Task: estimate the HSE06 result for monoclinic lithium indium tungstate (LiInW₂O₈) [No. 15].
Answer: computed bandgap 4.62 eV

Q: What does HSE06 give for Gd7LuGa8O24 [Cm]?
A: The computed bandgap is 5.70 eV.

Q: What does DD-r2SCANH with spin-orbit coupling give for tetragonal ordered Cd₀.₂₅Zn₀.₇₅Se [No. 121]?
A: The computed bandgap is 2.40 eV.
As measured, Cd0.25Zn0.75Se (alloy, F-43m) has a band gap of 2.46 eV (film, 15 K, photoluminescence).

Task: estimate the DD-RSH-CAM result for trigonal Cs₂₄Pr₈ScSb₁₅O₄₈ [No. 156] (remark: 4f levels left out).
Answer: computed bandgap 4.39 eV

Task: estimate the r2SCAN result for orthorhombic KSi₃As₃ [No. 55].
Answer: computed bandgap 1.68 eV

Q: What does r2SCAN give for orthorhombic Pr₂GaTe [No. 63] (remark: 4f levels left out)?
A: The computed bandgap is 0.00 eV.

Task: estimate the r2SCAN result for Ag3BiSe4 [C2/m].
Answer: computed bandgap 0.00 eV

Task: estimate the r2SCAN result for hexagonal hafnium nitride (HfN) [No. 194].
Answer: computed bandgap 0.00 eV
Experiment gives HfN (Fm-3m) a band gap of 0 eV (a metal, no gap).